DFT results

[PET-MAD-S 1.6 (machine-learned potential)] antifluorite K₂PtCl₆: K_0 = 16 GPa
[PET-OMAD-S (machine-learned potential)] Ti3Al (space group P63/mmc), at 3 GPa: K_0 = 118 GPa [experiment: Ti3Al (P63/mmc) at ambient pressure: bulk modulus 113 GPa]